Computed values

## AuFeTe2 [P-3m1, No. 164]
AM05 results
remark: doubtful
density of states within about 0.2 eV of the Fermi level: 0.864 states/eV per atom
mean Fermi velocity: 2.812 10⁵ m/s

## t-zirconium oxide, (100) facet, 8.9 Å thick layer
LDA results
surface energy: 1.8 J/m2
observed: ZrO2 (tetragonal, P42/nmc): mean surface energy = 0.9 J/m² (powder, nanostructure, surface enthalpy, nanocrystalline, area from XRD crystallite size, oxide melt solution calorimetry)

## HfTi2N3 [P-3m1, No. 164], (10-10) facet, 7.9 Å thick layer
PBEsol results
density of states within about 0.2 eV of the Fermi level: 0.505 states/eV per atom

## RuCoPtNi [P4mm, No. 99]
PBEsol results
density of states within about 0.2 eV of the Fermi level: 1.242 states/eV per atom
mean Fermi velocity: 2.880 10⁵ m/s
spin polarisation near the Fermi level: -26.33 %
largest spin moment on one atom: 1.062 μB

## ordered SnSe1.25S0.75 [Cm, No. 8]
PBE+D3(BJ) results
hole mass (harmonic mean over directions): 0.769 m_e

## Zn2GeSiN4 [Pc, No. 7]
PBEsol+D3 results
hole mass (harmonic mean over directions): 0.668 m_e

## In2GaAl3N6 [P3m1, No. 156], Ge substituting for Al (GeAl) (site 2 of 3), 1/9 substitution
LDA results
remark: doubtful: it includes the strain energy of another functional's geometry
substitution energy: 3.4 eV

## loellingite iron diarsenide, (100) facet, 7.9 Å thick layer
MACE-MPA-0 (machine-learned potential) results
surface energy: 1.8 J/m2

## Sc2InN3 [P-3m1, No. 164], (10-10) facet, 8.5 Å thick layer
r2SCAN results
ionization energy: 3.8 eV

## ordered GaTe0.5S0.5, 2D form
PBE results
mean distance to the nearest neighbour: 2.460 Å
height between the outermost atoms: 5.201 Å
lattice constant a: 3.905 Å
lattice constant b: 22.86 Å
mean distance from S to its 3 nearest neighbours: 2.410 Å

## Tl2VCS [P-6m2, No. 187]
LDA results
energy of formation: 0.3 eV/atom

## La4Hf3TiO14 [R-3m, No. 166]
MACE-MPA-0 (machine-learned potential) results
volume: 14 Å³/atom

## HfZrO4 [Pc], (010) surface, 5.0 Å film
LDA results
ionization energy: 7.5 eV

## NbWS2Se2 [P-6m2, No. 187], F substituting for S (FS), 1/8 substitution
r²SCAN+D3(BJ) results
lattice constant a: 3.290 Å
lattice constant c: 12.57 Å
mean distance from the doped site to its 3 nearest neighbours: 2.291 Å
change in volume per atom: -1.349 %

## ZrTa2Nb3N6 [Amm2, No. 38]
PET-OMat-S (machine-learned potential) results
shear modulus (Hill average): 162.9 GPa
Young's modulus (Hill average): 416.7 GPa
Poisson's ratio (Hill average): 0.279

## Zr3TiN4 [Pmmm], neutral H interstitial, 32-atom cell, from the pure elements
PET-OMAD-S (machine-learned potential) results
defect formation energy: 1.3 eV

## PbCdSSe [R3m], (11-20) surface, 6.1 Å film
HSE03 results
calculated band gap: 2.6 eV

## BiMn2SbO6 [R3, No. 146], neutral Cu interstitial (Cu_i), 30-atom supercell
PBEsol results
net spin moment of the cell: 25 μB
largest spin moment on one atom: 3.972 μB

## GeSe2 [Fdd2]
PBE0 results
calculated widest gap near the Fermi level: 3.155 eV
calculated gap between filled and empty levels: 3.155 eV
observed: GeSe2 (P21/c): band gap = 2.74 eV (at an unstated temperature)

## tantalum digermanide (TaGe2), (0001)-oriented film, ca. 9 Å thick
PBEsol results
density of states within about 0.2 eV of the Fermi level: 0.683 states/eV per atom

## Heusler LuCu2In
PET-OMat-S (machine-learned potential) results
energy of formation: -0.3 eV/atom

## ZrCuSiAs [P4/nmm], (100) surface, 9.1 Å film
RPBE results
density of states within about 0.2 eV of the Fermi level: 0.404 states/eV per atom

## BaZnAsF [P4/nmm, No. 129]
r2SCAN results
lattice constant a: 4.235 Å
lattice constant c: 9.559 Å
observed: a = 4.238, c = 9.528 Å (tetragonal ZrCuSiAs-type, 300 K, powder XRD)

## NbTiCN [I-4m2, No. 119]
MACE-MPA-0 (machine-learned potential) results
transverse speed of sound in a polycrystal: 5.173 km/s
elastic Debye temperature: 782.6 K

## zinc-blende aluminium phosphide [F-43m, No. 216]
optB88-vdW results
volume: 21 Å³/atom

## zinc-blende gallium(III) phosphide [F-43m, No. 216], (110) facet, 7.7 Å thick layer
PBE+D3(BJ) results
electron affinity: 4.1 eV
observed: electron affinity = 3.45 eV (single crystal, (110) face, cleaved surface, approximate preliminary value, photoemission)

## HfW2CrN2 [P4mm], (110) surface, 6.4 Å film
PBEsol results
remark: doubtful: it includes the strain energy of another functional's geometry
surface energy: 2.4 J/m2

## MgScB4 [Immm, No. 71]
r2SCAN results
density of states within about 0.4 eV of the Fermi level: 0.174 states/eV per atom

## rock-salt yttrium mononitride
HSE06@PBE results
calculated smallest direct gap: 1.704 eV
observed: smallest direct gap = 1.45 eV (powder, optical absorption edge)

## ordered Ge1.5Si1.5N4 [Pm, No. 6], neutral Si monovacancy (VSi) (site 3 of 3), supercell size: 28 atoms, reference: pure elements
MACE-MPA-0 (machine-learned potential) results
defect formation energy: 11.2 eV

## chromium monosilicide (CrSi) [P2_13, No. 198]
PBE results
density of states within about 0.2 eV of the Fermi level: 1.039 states/eV per atom

## CoNi4Al5 [P4/m, No. 83]
MACE-MPA-0 (machine-learned potential) results
remark: without LO-TO splitting
top optical phonon: 344 cm-1